Calculated properties

Compound  Space group  Method  Remark  Result  experimental value
rhombohedral Ta2CSi  R-3m  PET-MAD-S 1.6 (machine-learned potential)  -  single-crystal elastic constant C44 87.24 GPa; polycrystalline Poisson's ratio ν (Hill average) 0.326; longitudinal wave speed c_L in a polycrystal 5.094 km/s; S-wave velocity of the polycrystalline material 2.590 km/s; Debye temperature from elastic constants 360.9 K  -
gamma-cuprous iodide  -  GGA-PBE  -  single-crystal elastic constant C44 20.69 GPa; polycrystalline Poisson's ratio ν (Hill average) 0.334; S-wave velocity of the polycrystalline material 1.611 km/s; Debye temperature from elastic constants 176.2 K  C44 = 18.2 GPa (sphalerite), Debye temperature = 165 K (from elastic constants, from the elastic constants measured by Hanson et al.)
rhombohedral TiBiFe2O6  R3  MACE-MPA-0 (machine-learned potential)  -  single-crystal elastic constant C44 21.00 GPa; polycrystalline Poisson's ratio ν (Hill average) 0.379; longitudinal wave speed c_L in a polycrystal 5.137 km/s; S-wave velocity of the polycrystalline material 2.265 km/s; Debye temperature from elastic constants 330.6 K  -
trigonal HfMoN2  P-3m1  PET-OMat-S (machine-learned potential)  -  single-crystal elastic constant C44 192.1 GPa; polycrystalline Poisson's ratio ν (Hill average) 0.262; longitudinal wave speed c_L in a polycrystal 6.501 km/s; S-wave velocity of the polycrystalline material 3.693 km/s; Debye temperature from elastic constants 549.0 K  -
tetragonal Sr2MnCoO6  P4/mmm  MACE-MPA-0 (machine-learned potential)  -  single-crystal elastic constant C44 74.59 GPa  -
hexagonal Sc2AgSnN4  P-6m2  PET-MAD-S 1.6 (machine-learned potential)  -  single-crystal elastic constant C44 71.86 GPa; polycrystalline Poisson's ratio ν (Hill average) 0.366; longitudinal wave speed c_L in a polycrystal 6.160 km/s; S-wave velocity of the polycrystalline material 2.831 km/s; Debye temperature from elastic constants 395.8 K  -
CsCl-type PdLi  Pm-3m  GGA-PBEsol  -  single-crystal elastic constant C44 50.07 GPa; polycrystalline Poisson's ratio ν (Hill average) 0.340; longitudinal wave speed c_L in a polycrystal 4.136 km/s; S-wave velocity of the polycrystalline material 2.038 km/s; Debye temperature from elastic constants 290.4 K  -
NiSi2  Fm-3m  r²SCAN  -  single-crystal elastic constant C44 88.81 GPa; polycrystalline Poisson's ratio ν (Hill average) 0.338; longitudinal wave speed c_L in a polycrystal 7.053 km/s; S-wave velocity of the polycrystalline material 3.490 km/s; Debye temperature from elastic constants 495.9 K  -
tetragonal TiVC2  P4/mmm  PET-OMat-S (machine-learned potential)  -  single-crystal elastic constant C44 177.6 GPa; polycrystalline Poisson's ratio ν (Hill average) 0.218; longitudinal wave speed c_L in a polycrystal 10.04 km/s; S-wave velocity of the polycrystalline material 6.028 km/s; Debye temperature from elastic constants 935.7 K  -
rhombohedral Cd7S4Se3  R3m  PET-MAD-S 1.6+D3(BJ) (machine-learned potential)  -  single-crystal elastic constant C44 12.42 GPa  -
B2 ScCd  -  RPBE  -  single-crystal elastic constant C44 56.53 GPa; polycrystalline Poisson's ratio ν (Hill average) 0.275; longitudinal wave speed c_L in a polycrystal 4.374 km/s; S-wave velocity of the polycrystalline material 2.436 km/s; Debye temperature from elastic constants 284.6 K  -
NaNbO2  P63/mmc  PET-OMat-S (machine-learned potential)  -  single-crystal elastic constant C44 44.74 GPa  -
trigonal TiTaC  P3m1  SevenNet-l3i5 (machine-learned potential)  doubtful: the cell is unstable against strain in DFT  single-crystal elastic constant C44 57.13 GPa; polycrystalline Poisson's ratio ν (Hill average) 0.305; longitudinal wave speed c_L in a polycrystal 5.290 km/s; S-wave velocity of the polycrystalline material 2.802 km/s; Debye temperature from elastic constants 389.7 K  -
tetragonal BaCaHf2O6  P4/mmm  MACE-MPA-0 (machine-learned potential)  -  single-crystal elastic constant C44 66.03 GPa; polycrystalline Poisson's ratio ν (Hill average) 0.275; longitudinal wave speed c_L in a polycrystal 6.184 km/s; S-wave velocity of the polycrystalline material 3.444 km/s; Debye temperature from elastic constants 470.2 K  -
hexagonal Ti3AlSi2  P6_3/mmc  PET-MAD-S 1.6 (machine-learned potential)  -  single-crystal elastic constant C44 105.7 GPa  -
tetragonal Gd2O3 (gadolinium(III) oxide)  P-4m2  r²SCAN  -  single-crystal elastic constant C44 27.75 GPa; highest spin magnetic moment among all atomic sites 6.836 μ_B; polycrystalline Poisson's ratio ν (Hill average) 0.319; longitudinal wave speed c_L in a polycrystal 4.860 km/s; S-wave velocity of the polycrystalline material 2.507 km/s; Debye temperature from elastic constants 329.5 K  Gd2O3 (C2/m): Debye temperature = 362 K (polycrystal, from elastic constants, sonic resonance); Gd2O3 (cubic, Ia-3): Poisson's ratio = 0.276 (293 K)
tetragonal AgCu11Al4  P-4m2  PET-OMAD-S (machine-learned potential)  -  single-crystal elastic constant C44 82.62 GPa  -
trigonal TaSiC2  P3m1  PET-MAD-S 1.6 (machine-learned potential)  -  single-crystal elastic constant C44 86.68 GPa; polycrystalline Poisson's ratio ν (Hill average) 0.272; longitudinal wave speed c_L in a polycrystal 6.730 km/s; S-wave velocity of the polycrystalline material 3.766 km/s; Debye temperature from elastic constants 541.6 K  -
ScInN2  R-3m  SevenNet-l3i5 (machine-learned potential)  -  single-crystal elastic constant C44 84.86 GPa; polycrystalline Poisson's ratio ν (Hill average) 0.276; longitudinal wave speed c_L in a polycrystal 6.971 km/s; S-wave velocity of the polycrystalline material 3.879 km/s; Debye temperature from elastic constants 556.2 K  -
Hg2SSe  P-4m2  GGA-PBEsol  -  single-crystal elastic constant C44 20.77 GPa; polycrystalline Poisson's ratio ν (Hill average) 0.380; longitudinal wave speed c_L in a polycrystal 3.093 km/s; S-wave velocity of the polycrystalline material 1.359 km/s; Debye temperature from elastic constants 151.8 K  -
rhombohedral BiSbSe2Te  R3m  PET-OMat-S+D3(BJ) (machine-learned potential)  -  single-crystal elastic constant C44 24.50 GPa  -
rhombohedral Mg2SnGeO6  R3  rigid-ion Morse (force field)  -  single-crystal elastic constant C44 84.34 GPa; polycrystalline Poisson's ratio ν (Hill average) 0.287; longitudinal wave speed c_L in a polycrystal 7.402 km/s; S-wave velocity of the polycrystalline material 4.044 km/s; Debye temperature from elastic constants 612.5 K  -
Fe3SnGe  R3m  MACE-MPA-0 (machine-learned potential)  -  single-crystal elastic constant C44 37.53 GPa  -
tetragonal TiTaCo6  P4/mmm  PET-OMat-S (machine-learned potential)  -  single-crystal elastic constant C44 158.5 GPa; polycrystalline Poisson's ratio ν (Hill average) 0.283; longitudinal wave speed c_L in a polycrystal 5.832 km/s; S-wave velocity of the polycrystalline material 3.206 km/s; Debye temperature from elastic constants 468.3 K  -